formula; symmetry; case; theory; remark; computed lowest direct bandgap [eV]; measured
monoclinic ZnGePAs(010) slab; No. 9; 11.8 Å thick layer; OFR2; -; 1.166; -
rhombohedral Sn2PtS6; No. 148; -; GW (G0W0 from PBE); -; 2.693; -
tetragonal Mg2CuInS4(100) slab; No. 121; 11.2 Å thick layer; r²SCAN; -; 1.641; -
Rb2NiSb2; -; thin film exposing the (100) face, film thickness ~7 Å, plane indexed on the ordered lattice, P replacing the outermost Sb atoms; r²SCAN; -; 1.018; -
wolframite-type GaTaO4(001) slab; -; 9.9 Å thick layer; HSE; -; 4.577; -
MgZn3Te4; -; thin film exposing the (11-20) face, thickness ≈ 11 Å, S substituted for the outermost Te; HSE; -; 2.947; -
tetragonal Rb2PdH4(100) slab; No. 139; 9.0 Å thick layer; HSE; -; 3.819; -
K2HOBr; P21/m; -; LAK; -; 4.071; -
Ge6SiC; Cm; (010) surface, 7.5 Å film; GGA-PBEsol; doubtful: the gap is so narrow that the bands may be crossed or inverted; 0.182; -
tetragonal AgBSe2(110) slab; No. 122; 10.0 Å thick layer; HSE; -; 2.562; -
monoclinic NaAgF2(100) slab; No. 12; 8.2 Å thick layer; HSE; -; 4.140; -
orthorhombic In3GaP3Sb; No. 38; -; mBEEF; -; 0.586; -
RbReO4; I41/a; -; GGA-PBEsol; -; 4.310; -
tetragonal La2NBi(100) slab; No. 129; 11.9 Å thick layer; HSE; doubtful: the gap is so narrow that the bands may be crossed or inverted; 0.112; -
rhombohedral LiSnBr3(11-20) slab; No. 161; 14.4 Å thick layer; HSE; -; 3.590; -
monoclinic RbK4F5(110) slab; No. 12; 10.8 Å thick layer; MS0; -; 4.722; -
orthorhombic Ba2CaS3; No. 71; -; sX-LDA; -; 2.780; -
SrCa2O3; P-3m1; (10-10) surface, 6.0 Å film; HSE; -; 1.550; -
β-NaBH4(001) slab; No. 137; 11.6 Å thick layer; HSE; -; 7.028; -
trigonal Fr2ThI6; No. 164; -; HISS; -; 4.390; -
monoclinic Sn2PtSe6; No. 12; atomically thin sheet, number of layers: 1; HSE; -; 1.865; -
PbHfO3; R-3; (11-20) surface, 11.3 Å film; GGA-PBEsol; -; 3.303; bulk PbHfO3 (perovskite, Pbam): band gap 3.4 eV (optical measurement)
rhombohedral Mg2Cd3S4Se(11-20) slab; No. 160; 8.2 Å thick layer; rev-vdW-DF2; -; 1.944; -
B2 CsH(110) slab; -; 10.5 Å thick layer; vdW-DF-C09; doubtful; 2.880; CsH (Fm-3m): band gap 4.4 eV (at zero pressure)